We ran PBEsol on N-site Ge (next to 1 Si) in ZnSiN2 (zinc silicon nitride) (R3m, no. 160) (-1.2% biaxial strain in the (0001) plane (indexed on the ordered cell), 1 in 14) and found that its total spin magnetic moment of the cell is 1.028 Bohr magnetons and its max. atomic spin moment m_s is 0.134 Bohr magnetons.
We ran PBE+D3 on In-site Pb (site 1 of 2) in In2Al3Sb5 (Cm, no. 8) (site fraction 1/6) and found that its calculated electronic gap between occupied and empty levels is 0.000 eV.
When a two-dimensional structure of Hf2Zr2S5Se3 is calculated with PBEsol, the EA is 5.3 eV.
When a (001) slab of scheelite lanthanum niobate (t_film = 5.8 Å) is calculated with PBEsol, the mean nearest-neighbor separation is 1.940 angstrom, the slab thickness between the outermost nuclei is 4.589 angstrom and the shortest interatomic distance is 1.823 angstrom.
When a (010) slab of IrPtSi2 (Pmc2_1, no. 26) (t_film = 18.1 Å) is calculated with PBEsol, the work function φ is 4.8 eV.
When a (10-10) slab of Cu2InGaO4 (P-3m1, no. 164) (t_film = 8.2 Å) is calculated with PBEsol, the mean nearest-neighbor separation is 1.886 angstrom, the slab thickness between the outermost nuclei is 7.628 angstrom and the shortest interatomic distance is 1.820 angstrom.
We ran PBE on the (100) surface of Na5SrCaP3 (I-4m2) (7.4 Å film) (remark: doubtful: the cell's symmetry or starting geometry may have kept it from a lower structure) and found that its work function φ is 2.8 eV.
We ran PBE on the (001) surface of Sn (Cmce) (6.5 Å film) (remark: doubtful) and found that its electronic density of states near the Fermi level (within about 0.2 eV) is 0.577 states/eV per atom.
When a (11-20) slab of InGaMgO4 (R3m, no. 160) (t_film = 8.4 Å) is calculated with PBEsol, the surface formation energy is 1.2 J m⁻².
We ran PBE on the neutral Na vacancy in NaFeAs (sodium iron arsenide) (P4/nmm, no. 129) (24-atom cell, μ_i = μ_i(pure element)) (remark: doubtful) and found that its defect formation enthalpy ΔH_f is 0.8 eV.
When a neutral Nb vacancy in WC-type NbN (P-6m2) (under -0.5% of biaxial strain in the (0001) plane, 36-atom cell) is calculated with PBE, the mean radial displacement of the defect's first coordination shell (positive outward) is 0.110 angstrom and the max. displacement of host atoms is 0.158 angstrom.
In the lab, MgSc2Ga2 (P4/mbm) shows a = 7.158, c = 3.917 Å (293 K, diffraction). When MgSc2Ga2 (P4/mbm, no. 127) is calculated with r²SCAN, the lattice parameter along the a axis is 7.190 angstrom, the c lattice constant is 3.848 angstrom, the ρ is 4.236 g cm⁻³, the mean nearest-neighbor separation is 2.701 angstrom and the shortest interatomic distance is 2.518 angstrom.
When a (010) slab of InGa2N3 (Cm, no. 8) (t_film = 10.0 Å) is calculated with PBE, the mean nearest-neighbor separation is 1.965 angstrom, the slab thickness between the outermost nuclei is 8.416 angstrom and the shortest interatomic distance is 1.866 angstrom.
When a (110) slab of Cs2SiF6 (cesium fluorosilicate) (Fm-3m, no. 225) (t_film = 12.5 Å) is calculated with vdW-DF2, the EA is 1.5 eV.
Measurements on bulk TaNO (P21/c) find a band gap of 2.5 eV (approximate value). When a (001) slab of β-TaNO (t_film = 5.1 Å) is calculated with HSE06@PBE, the calculated bandgap energy is 3.1 eV.
When a two-dimensional structure of Sb3GaSeS3Te2 is calculated with r2SCAN+D3(BJ), the calculated bandgap energy is 0.6 eV.